Task: estimate the WC result for cubic Ga3 N4 Sb1 (P$\bar{4}$3m).
Answer: density of states within about 0.2 eV of the Fermi level 0.264 states/eV per atom

Task: estimate the DFT (r2SCAN) result for tetragonal ordered Ta$_{0.5}$Nb$_{0.5}$Ru$_{3}$ (P4/mmm) (+1.5% [100] uniaxial strain).
Answer: volume 14.6 Å³ per atom

Task: estimate the rev-vdW-DF2 result for orthorhombic ordered W$_{0.25}$Mo$_{0.75}$Te$_{2}$ (Imm2) (biaxially strained by +2% in the (010) plane).
Answer: mean in-plane stress, positive in tension 2.820 GPa

Task: estimate the DFT (r2SCAN) result for cubic perovskite strontium titanium oxide (+1% [001] uniaxial strain).
Answer: calculated smallest direct gap 2.629 eV
Experiment gives unstrained SrTiO3 (perovskite, Pm-3m) a smallest direct gap of 3.75 eV (ellipsometry).

Q: What does PET-OMat-S (machine-learned potential) give for orthorhombic Ag3 Ni1 (Pmm2) (remark: without LO-TO splitting)?
A: The highest zone-center phonon frequency is 191 cm⁻¹.

Task: estimate the PET-OMat-S (machine-learned potential) result for tetragonal Li2 Rb1 Se4 Sr1 (I4mm).
Answer: elastic constant C44 12.03 GPa

Q: What does DFT-PBE give for tetragonal Ge1 O2 Pd1 (P4/mmm)?
A: The elastic constant C13 is 61.51 GPa, the elastic constant C33 is 114.2 GPa, the elastic constant C44 is 2.44 GPa and the Poisson's ratio (Hill average) is 0.408.

Q: What does DFT-PBEsol give for fluorite-type platinum dialuminide (Fm$\bar{3}$m) (under biaxial strain of +2% in the (001) plane, other dimensions fixed) (remark: without LO-TO splitting)?
A: The highest zone-center phonon frequency is 294 cm⁻¹.

Task: estimate the DFT-PBE result for monoclinic Ge6 Si5 Sn1 (C2).
Answer: formation energy 0.05 eV per atom

Task: estimate the DFT-PBEsol result for monoclinic Al1 Ga1 In4 P6 (Cm) (strained +2.25% in shear between [001] and [010]).
Answer: energy relative to the unstrained cell 0.919 meV/atom and shear stress 0.554 GPa

Q: What does DFT-PBEsol give for trigonal ordered Sn$_{0.2}$Si$_{0.8}$C (P3m1) (remark: doubtful: it includes the strain energy of another functional's geometry)?
A: The formation energy is 0.06 eV per atom.

Task: estimate the LDA (VWN) result for tetragonal O6 Pb2 Ru1 Ti1 (P4/mmm).
Answer: net magnetic moment 0.00 μB per atom

Q: What does DFT-PBEsol give for orthorhombic ordered Ge$_{0.75}$Si$_{0.25}$ (Pmn2$_{1}$) (+0.75% [001] uniaxial strain)?
A: The lattice constant a is 3.953 Å, the lattice constant b is 6.521 Å, the lattice constant c is 6.905 Å, the density is 4.590 g/cm³, the mean distance to the nearest neighbour is 2.411 Å and the shortest distance from Ge to its first shell of neighbours is 2.406 Å.

Q: What does DFT-PBE give for α-berlinite (aluminum orthophosphate) (biaxially strained by +2% in the (0001) plane)?
A: The lattice constant a is 5.157 Å, the lattice constant c is 11.12 Å, the density is 2.373 g/cm³, the mean distance to the nearest neighbour is 1.585 Å, the shortest distance from P to its first shell of neighbours is 1.549 Å and the longest distance from P to its first shell of neighbours is 1.551 Å.
In experiments on unstrained AlPO4 (berlinite (α-quartz type), P3121), a = 4.942, c = 10.97 Å (298 K, X-ray diffraction). In experiments on unstrained AlPO4 (berlinite, P3121), the density is 2.56 g/cm³.

Task: estimate the PBEsol+D3(BJ) result for tetragonal Ba1 Bi1 F1 S2 (P4/nmm) (same cell size and shape as SrBiS$_{2}$F) (remark: doubtful).
Answer: calculated smallest direct gap 0.686 eV

Q: What does DFT-PBEsol give for Zn5SSe3Te (Imm2) (+1.5% biaxial strain in the (001) plane)?
A: The longest distance from Se to its first shell of neighbours is 2.461 Å and the strain normal to the (001) plane is -1.836 %.

Task: estimate the DFT-PBE result for rhombohedral ordered Mg$_{0.4}$Zn$_{0.6}$O (R3m) (biaxially strained by -2.4% in the (0001) plane).
Answer: energy relative to the unstrained cell 11.31 meV/atom and mean in-plane stress, positive in tension -6.059 GPa

Task: estimate the PET-OMAD-S (machine-learned potential) result for Ba4Hf2ZrTiO12 (I4mm) (-1% uniaxial strain along [100]).
Answer: volume 13.9 Å³ per atom

Q: What does DFT-PBE give for orthorhombic C4 Cr3 Nb1 (Pmmm) (same cell size and shape as VCr$_{3}$C$_{4}$)?
A: The density of states within about 0.2 eV of the Fermi level is 0.782 states/eV per atom, the spin polarisation near the Fermi level is 31.21 % and the largest spin moment on one atom is 0.843 μB.

Task: estimate the DFT-PBE result for HfTiSi2C4 (P3m1) (+3% biaxial strain in the (0001) plane, other dimensions held).
Answer: mean distance to the nearest neighbour 1.993 Å, shortest distance from Si to its first shell of neighbours 1.920 Å and longest distance from Si to its first shell of neighbours 2.026 Å

Task: estimate the revPBE result for orthorhombic barium diselenide (Cmcm).
Answer: calculated band gap 0.00 eV

Task: estimate the PBE+D3(BJ) result for Sb2S2Te (I4/mmm).
Answer: calculated band gap 0.00 eV

Q: What does DFT-PBE give for rock-salt TiN (Fm-3m)?
A: The elastic constant C44 is 162.4 GPa, the Poisson's ratio (Hill average) is 0.228, the longitudinal speed of sound in a polycrystal is 9.897 km/s, the transverse speed of sound in a polycrystal is 5.878 km/s and the elastic Debye temperature is 912.3 K.
Experimentally, it has a C44 of 163 GPa (cubic), a Poisson's ratio of 0.22 (ceramic), a longitudinal speed of sound of 9.4 km/s (Brillouin scattering), a transverse speed of sound of 5.72 km/s (Brillouin scattering) and a Debye temperature of 636 K (rock-salt (B1)).

Q: What does DFT-PBE give for rhombohedral ordered HgSe$_{0.5}$Te$_{0.5}$ (R$\bar{3}$m)?
A: The density of states within about 0.2 eV of the Fermi level is 0.558 states/eV per atom and the mean Fermi velocity is 5.539 10⁵ m/s.